Computed values

With GGA-PBE, we obtain for LiGaTe$_{2}$ (R3m, rhombohedral) (on the lattice of LiInTe2) (remark: doubtful) a shear modulus (VRH average) of 6.75 GPa, a Young's modulus E in the Hill approximation of 17.28 GPa, a C$_{11}$ of 29.01 GPa, a C$_{12}$ of 18.79 GPa, a C$_{13}$ of 4.33 GPa and a C$_{33}$ of 16.45 GPa.
With GFN1-xTB (tight binding), we obtain for ordered Si$_{0.5}$Ge$_{0.5}$ (P-3m1, trigonal) (on the lattice of SiSn) a shear modulus (VRH average) of 28.71 GPa, a Young's modulus E in the Hill approximation of 70.79 GPa, a C$_{11}$ of 96.89 GPa, a C$_{12}$ of 29.06 GPa, a C$_{13}$ of 21.32 GPa and a C$_{33}$ of 67.79 GPa.
With GGA-PBE, we obtain for MgZn3Se4 (Pm-3m) a shear modulus (VRH average) of 38.84 GPa, a Young's modulus E in the Hill approximation of 97.99 GPa, a C$_{11}$ of 126.9 GPa, a C$_{12}$ of 39.20 GPa, a C$_{44}$ of 35.82 GPa and a Poisson's ratio from the Hill-averaged bulk and shear moduli of 0.261.
Calculations on zinc-blende AlAs (F-43m) with optB86b-vdW yield a shear modulus (VRH average) of 39.58 GPa, a Young's modulus E in the Hill approximation of 99.88 GPa, a C$_{11}$ of 105.5 GPa, a C$_{12}$ of 52.04 GPa and a C$_{44}$ of 51.51 GPa. Experimentally, AlAs (F-43m) has a shear modulus of 44 GPa, a Young's modulus of 116 GPa, a C11 of 119.3 GPa (zinc blende, 300 K), a C12 of 57.5 GPa (zincblende) and a C44 of 57 GPa (zincblende, 298 K).
With r2SCAN+rVV10, we obtain for Sc$_{2}$InAlN$_{4}$ (Cmmm, orthorhombic) a shear modulus (VRH average) of 151.3 GPa, a Young's modulus E in the Hill approximation of 368.1 GPa, a Poisson's ratio from the Hill-averaged bulk and shear moduli of 0.216, a polycrystalline longitudinal sound velocity of 8.748 km/s and a v$_{t}$ (polycrystal) of 5.265 km/s.
Calculations on NiFe$_{2}$ (Fm-3m, cubic) with SevenNet-0 (machine-learned potential) yield a shear modulus (VRH average) of 21.24 GPa, a Young's modulus E in the Hill approximation of 60.25 GPa, a C$_{11}$ of 137.8 GPa, a C$_{12}$ of 115.7 GPa, a C$_{44}$ of 32.85 GPa and a Poisson's ratio from the Hill-averaged bulk and shear moduli of 0.418.
Calculations on ordered Sc$_{0.75}$In$_{0.25}$N (Pm-3m, cubic) with GGA-PBEsol yield a shear modulus (VRH average) of 143.7 GPa, a Young's modulus E in the Hill approximation of 349.7 GPa, a C$_{11}$ of 379.1 GPa, a C$_{12}$ of 119.0 GPa and a C$_{44}$ of 153.6 GPa.
Calculations on Cd$_{3}$SSe$_{2}$ (Immm, orthorhombic) with PET-MAD-S 1.6 (machine-learned potential) yield a shear modulus (VRH average) of 32.40 GPa, a Young's modulus E in the Hill approximation of 84.11 GPa, a Poisson's ratio from the Hill-averaged bulk and shear moduli of 0.298, a polycrystalline longitudinal sound velocity of 4.120 km/s, a v$_{t}$ (polycrystal) of 2.210 km/s and a θ$_{D}$ from the mean sound velocity of 262.2 K.
With GGA-PBE, we obtain for ordered GaP$_{0.5}$Sb$_{0.5}$ (P-4m2, tetragonal) a shear modulus (VRH average) of 36.49 GPa, a Young's modulus E in the Hill approximation of 90.02 GPa, a C$_{11}$ of 110.3 GPa, a C$_{12}$ of 19.64 GPa, a C$_{13}$ of 38.27 GPa and a C$_{33}$ of 93.79 GPa.
With MACE-MPA-0 (machine-learned potential), we obtain for Ru3Ag (Cmmm) a shear modulus (VRH average) of 106.9 GPa, a Young's modulus E in the Hill approximation of 278.6 GPa, a Poisson's ratio from the Hill-averaged bulk and shear moduli of 0.303, a polycrystalline longitudinal sound velocity of 5.683 km/s, a v$_{t}$ (polycrystal) of 3.021 km/s and a θ$_{D}$ from the mean sound velocity of 411.5 K.
Calculations on In$_{4}$P$_{2}$AsBi (R3m, rhombohedral) with GFN1-xTB (tight binding) yield a shear modulus (VRH average) of 15.92 GPa, a Young's modulus E in the Hill approximation of 43.43 GPa, a C$_{11}$ of 78.21 GPa, a C$_{12}$ of 43.95 GPa, a C$_{13}$ of 38.67 GPa and a C$_{33}$ of 79.29 GPa.
With PET-MAD-S 1.6 (machine-learned potential), we obtain for ordered Sn$_{0.375}$Si$_{0.625}$ (P3m1, trigonal) a shear modulus (VRH average) of 32.70 GPa, a Young's modulus E in the Hill approximation of 83.66 GPa, a C$_{11}$ of 103.0 GPa, a C$_{12}$ of 42.32 GPa, a C$_{13}$ of 34.80 GPa and a C$_{33}$ of 142.0 GPa.
Calculations on ZrMo3N4 (P2/m) with PET-MAD-S 1.6 (machine-learned potential) yield a shear modulus (VRH average) of 172.1 GPa, a Young's modulus E in the Hill approximation of 427.8 GPa, a Poisson's ratio from the Hill-averaged bulk and shear moduli of 0.243, a polycrystalline longitudinal sound velocity of 7.702 km/s, a v$_{t}$ (polycrystal) of 4.486 km/s and a θ$_{D}$ from the mean sound velocity of 675.2 K.
Calculations on SnSiO4 (R-3m) with rigid-ion Morse (force field) yield a shear modulus (VRH average) of 22.54 GPa, a Young's modulus E in the Hill approximation of 62.78 GPa, a C$_{11}$ of 139.2 GPa, a C$_{12}$ of 83.09 GPa, a C$_{13}$ of 70.46 GPa and a C$_{33}$ of 152.0 GPa.
With MACE-MPA-0 (machine-learned potential), we obtain for SnW$_{2}$SiO$_{8}$ (Imm2, orthorhombic) a shear modulus (VRH average) of 85.41 GPa, a Young's modulus E in the Hill approximation of 224.8 GPa, a Poisson's ratio from the Hill-averaged bulk and shear moduli of 0.316, a polycrystalline longitudinal sound velocity of 6.377 km/s, a v$_{t}$ (polycrystal) of 3.308 km/s and a θ$_{D}$ from the mean sound velocity of 489.9 K.
Calculations on PtNiRuSi6 (No. 44) with PET-OMat-S (machine-learned potential) yield a shear modulus (VRH average) of 34.74 GPa and a Young's modulus E in the Hill approximation of 96.83 GPa.
With r²SCAN, we obtain for AlSc$_{2}$N$_{3}$ (P-3m1, trigonal) a shear modulus (VRH average) of 158.9 GPa, a Young's modulus E in the Hill approximation of 386.8 GPa, a C$_{11}$ of 457.5 GPa, a C$_{12}$ of 129.3 GPa and a C$_{13}$ of 93.39 GPa.
Calculations on MgCd2S3 (P3m1) with GGA-PBEsol yield a shear modulus (VRH average) of 17.65 GPa, a Young's modulus E in the Hill approximation of 48.24 GPa, a C$_{11}$ of 90.42 GPa, a C$_{12}$ of 48.81 GPa and a C$_{13}$ of 42.61 GPa.
With PET-OMat-S (machine-learned potential), we obtain for zinc-blende ZrC a shear modulus (VRH average) of 41.28 GPa, a Young's modulus E in the Hill approximation of 112.3 GPa, a C$_{11}$ of 170.2 GPa, a C$_{12}$ of 116.3 GPa, a C$_{44}$ of 54.95 GPa and a Poisson's ratio from the Hill-averaged bulk and shear moduli of 0.361. Experiment gives ZrC (Fm-3m) a shear modulus of 164.5 GPa and a Poisson's ratio of 0.2 (single crystal, 298 K). Experiment gives ZrC (cubic, Fm-3m) a Young's modulus of 407 GPa (polycrystal, 293 K).
Calculations on isoferroplatinum (Pt$_{3}$Fe) with LDA (remark: not the ground state; doubtful) yield a shear modulus (VRH average) of 102.4 GPa, a Young's modulus E in the Hill approximation of 273.1 GPa, a C$_{11}$ of 370.7 GPa, a C$_{12}$ of 224.2 GPa, a C$_{44}$ of 128.2 GPa and a Poisson's ratio from the Hill-averaged bulk and shear moduli of 0.333.
Calculations on Zn$_{7}$HgSe$_{6}$Te$_{2}$ (Amm2, orthorhombic) with Stillinger-Weber (force field) yield a shear modulus (VRH average) of 29.84 GPa and a Young's modulus E in the Hill approximation of 78.27 GPa.
Calculations on CdZn$_{5}$Te$_{6}$ (C222, orthorhombic) with MACE-MPA-0 (machine-learned potential) yield a shear modulus (VRH average) of 23.12 GPa, a Young's modulus E in the Hill approximation of 60.35 GPa, a Poisson's ratio from the Hill-averaged bulk and shear moduli of 0.305, a polycrystalline longitudinal sound velocity of 3.682 km/s, a v$_{t}$ (polycrystal) of 1.951 km/s and a θ$_{D}$ from the mean sound velocity of 215.2 K.
With SevenNet-l3i5 (machine-learned potential), we obtain for Ga$_{6}$PAs$_{5}$ (P3m1, trigonal) a shear modulus (VRH average) of 30.97 GPa, a Young's modulus E in the Hill approximation of 79.68 GPa, a C$_{11}$ of 108.5 GPa, a C$_{12}$ of 42.39 GPa, a C$_{13}$ of 35.57 GPa and a C$_{33}$ of 115.5 GPa.
With GFN1-xTB (tight binding), we obtain for Ag (Fm-3m, cubic) a shear modulus (VRH average) of 24.80 GPa, a Young's modulus E in the Hill approximation of 69.35 GPa, a C$_{11}$ of 134.6 GPa, a C$_{12}$ of 102.7 GPa, a C$_{44}$ of 33.34 GPa and a Poisson's ratio from the Hill-averaged bulk and shear moduli of 0.398. When it is measured, the shear modulus is 27 GPa (approximate), the Young's modulus is 75 GPa (293 K), the C11 is 124 GPa (single crystal, 300 K), the C12 is 93.4 GPa (fcc, 298 K), the C44 is 46 GPa (fcc, single crystal) and the Poisson's ratio is 0.38 (bulk).